{"compound": "cubic CoZn7", "space_group": "Fm-3m", "method": "r2SCAN", "Curie temperature [K]": 296, "mean field temperature [K]": 483, "Curie Weiss temperature [K]": 483, "magnon bandwidth [meV]": 322}
{"compound": "tetragonal CaYAu2", "space_group": "P4/mmm", "method": "r2SCAN", "field gradient Vzz (Au) [×10²¹ V/m²]": -2.04, "field gradient's asymmetry (Au)": 0.00, "quadrupole coupling size (Au) [MHz]": 27.0, "highest NQR line (Au) [MHz]": 13.5}
{"compound": "Ge(TeO3)2", "space_group": "P21/c", "system": "interstitial Ge", "method": "r2SCAN with HSE06 band edges", "remark": "further charges may be stable", "zero phonon line (electron capture at charge +2) [eV]": 2.70, "relaxation energy (electron capture at charge +2) [eV]": 1.39, "emission peak if radiative (electron capture at charge +2) [eV]": 1.31, "emission width at 300 K (electron capture at charge +2) [eV]": 0.65}
{"compound": "tetragonal Ti2IrB2", "space_group": "P4/mbm", "method": "r2SCAN", "field gradient Vzz (Ir) [×10²¹ V/m²]": 21.4, "field gradient's asymmetry (Ir)": 0.00}
{"compound": "monoclinic Mg3Pd6Pt", "space_group": "P21/m", "method": "r2SCAN", "field gradient Vzz (Pt) [×10²¹ V/m²]": -4.22, "field gradient's asymmetry (Pt)": 0.43}
{"compound": "AuGa", "space_group": "I4/mcm", "system": "197Au Mössbauer spectrum", "method": "r2SCAN", "quadrupole splitting (Au) [mm/s]": 4.11, "field gradient Vzz (Au) [×10²¹ V/m²]": 38.5, "field gradient's asymmetry (Au)": 0.18}
{"compound": "tetragonal ScCrRh4Al2", "space_group": "P4/mmm", "method": "r2SCAN + spin-orbit coupling", "magnetic anisotropy constant [MJ/m³]": 0.0075, "magnetic anisotropy energy [meV per magnetic atom]": 0.0053}
{"compound": "Na3SbO3", "space_group": "I-43m", "system": "Cr on Sb's site", "method": "DD-RSH-CAM", "transition level below conduction band (0/-1) [eV]": 1.16}
{"compound": "tetragonal SrIrPdGaSn", "space_group": "P4/nmm", "method": "r2SCAN", "quadrupole coupling size (Ir) [MHz]": 433, "highest NQR line (Ir) [MHz]": 217}
{"compound": "HgGa4As4Se", "space_group": "R3m", "system": "holes", "method": "r2SCAN + spin-orbit coupling", "remark": "The undoped crystal's own electrons and holes change the coefficient by 10 μV/K or more up to 10¹⁸ per cm³ at 600 K and up to 10¹⁹ at 900 K, and the second set's often at heavier doping and lower temperature too. Those values, of which some even have their sign reversed, hang on the gap, and on giving electrons and holes the same relaxation time. r2SCAN usually makes a gap too narrow. HSE06 gives these bands a gap of 0.90 eV", "Seebeck coefficient at 900 K (doping 1e+18 per cm³) [μV/K]": -65}
{"compound": "hexagonal La3AuGa3Ge2", "space_group": "P-62m", "method": "r2SCAN", "field gradient Vzz (Au) [×10²¹ V/m²]": -6.68, "field gradient's asymmetry (Au)": 0.00}
{"compound": "rhombohedral Ca2Pt3Ge", "space_group": "R-3m", "method": "r2SCAN", "field gradient Vzz (Pt) [×10²¹ V/m²]": -18.8, "field gradient's asymmetry (Pt)": 0.80}
{"compound": "monoclinic LiBa2ReN4", "space_group": "P21/m", "system": "Re vacancy", "method": "r2SCAN with HSE06 band edges", "zero phonon line (hole capture at charge +1) [eV]": 1.42}
{"compound": "double perovskite Ba2ZnMoO6", "system": "Co substitutional on Zn, at the allowed chemical potentials that minimize its formation energy", "method": "r2SCAN with HSE06 band edges", "remark": "further charges may be stable", "formation energy with Fermi level at valence band top (charge 0) [eV]": 0.04}
{"compound": "tetragonal NiAgAu2", "space_group": "P4/mmm", "method": "r2SCAN", "field gradient Vzz (Au) [×10²¹ V/m²]": 3.78, "field gradient's asymmetry (Au)": 0.00, "quadrupole coupling size (Au) [MHz]": 50.1, "highest NQR line (Au) [MHz]": 25.0}
{"compound": "Cd0.75Mn0.25Se", "space_group": "F-43m", "system": "randomly substituted solid solution", "method": "HSE06", "calculated band gap [eV]": 1.9}
{"compound": "monoclinic BiP5", "space_group": "P21/m", "method": "r2SCAN", "energy above hull [meV/atom]": 55}
{"compound": "NiB", "space_group": "I41/amd", "method": "r2SCAN", "least unscreened plasma energy over polarisations [eV]": 3.60, "lowest plasmon [eV]": 23.38, "width of hyperbolic range [eV]": 0.00}
{"compound": "trigonal Fe7GaAl4", "space_group": "P-3m1", "method": "r2SCAN", "plasma frequency [eV]": 5.37, "rms Fermi velocity [×10⁵ m/s]": 5.42, "resistivity times mean free path [×10⁻¹⁶ Ω m²]": 12.4, "lowest plasma frequency [eV]": 4.63, "highest plasma frequency [eV]": 5.71, "resistivity times mean free path along best axis [×10⁻¹⁶ Ω m²]": 11.2}
{"compound": "trigonal Ba2SrTe3", "space_group": "P-3m1", "method": "HSE06 + spin-orbit coupling", "undoped Seebeck coefficient (900 K) [μV/K]": -324}
{"compound": "monoclinic CoRh2Ir", "space_group": "Cm", "method": "r2SCAN", "field gradient Vzz (Ir) [×10²¹ V/m²]": 3.80, "field gradient's asymmetry (Ir)": 0.37}
{"compound": "cubic InMo4S8", "space_group": "F-43m", "method": "r2SCAN", "electron density of states mass [m_e]": 12, "effective density of conduction states at 300 K [per cm³]": 1.1e+21, "distance to the next conduction band of its spin [eV]": 0.84, "distance to the conduction bottom of the other spin [eV]": 0.79, "hole density of states mass [m_e]": 11}
{"compound": "trigonal Ag2InGaO4", "space_group": "P-3m1", "method": "HSE06 + spin-orbit coupling", "undoped Seebeck coefficient with scattering by density of states (900 K) [μV/K]": -925}
{"compound": "rhombohedral CaY2Ni9", "space_group": "R-3m", "method": "r2SCAN + spin-orbit coupling", "magnetic anisotropy constant [MJ/m³]": -0.0067, "magnetic anisotropy energy [meV per magnetic atom]": -0.0009}
{"compound": "orthorhombic Ca3Pt2In", "space_group": "Immm", "method": "r2SCAN", "field gradient Vzz (Pt) [×10²¹ V/m²]": -14.6, "field gradient's asymmetry (Pt)": 0.83}
{"compound": "monoclinic ScInCrCl6", "space_group": "C2", "method": "r2SCAN + spin-orbit coupling", "orbital moments (spins along b, Cr) [μB]": -0.008}
{"compound": "columbite-type MgV2O6", "system": "Si substitutional on vanadium", "method": "r2SCAN with HSE06 band edges", "remark": "further charges may be stable", "transition level above valence band (+2/0) [eV]": 0.84}
{"compound": "Sr2PtSi3", "space_group": "P6/mmm", "method": "r2SCAN", "field gradient Vzz (Pt) [×10²¹ V/m²]": 42.8, "field gradient's asymmetry (Pt)": 0.00, "field gradient's asymmetry (Si)": 0.15}
{"compound": "monoclinic AuIn2PuO8", "space_group": "C2/m", "system": "197Au nuclear gamma resonance (NGR) spectrum", "method": "r2SCAN", "quadrupole splitting (Au) [mm/s]": 0.61, "field gradient Vzz (Au) [×10²¹ V/m²]": 5.37, "field gradient's asymmetry (Au)": 0.68}
{"compound": "triclinic PtSi3P2", "space_group": "P1", "method": "r2SCAN + spin-orbit coupling", "remark": "The undoped crystal's own electrons and holes change the coefficient by 10 μV/K or more up to 10¹⁹ per cm³ at 900 K, and the second set's often at heavier doping and lower temperature too. Those values hang on the gap, and on giving electrons and holes the same relaxation time. r2SCAN usually makes a gap too narrow. HSE06 gives these bands a gap of 1.00 eV", "undoped Seebeck coefficient (best conducting, 300 K) [μV/K]": -311, "undoped Seebeck coefficient (second, 300 K) [μV/K]": -349, "undoped Seebeck coefficient (second, 900 K) [μV/K]": 106}
{"compound": "CuGaTeSe", "space_group": "Cc", "method": "GW (G0W0 from r2SCAN)", "calculated least direct gap [eV]": 1.37, "calculated band gap with spin-orbit coupling [eV]": 1.29, "calculated least direct gap with spin-orbit coupling [eV]": 1.29, "measured": "CuGaTeSe (I-42d): band gap = 1.4 eV (film, optical transmittance and reflectance)"}
{"compound": "orthorhombic FePt5Ga2", "space_group": "Cmmm", "method": "r2SCAN + spin-orbit coupling", "magnetic anisotropy constant [MJ/m³]": 1.10, "magnetic anisotropy energy [meV per magnetic atom]": 0.81}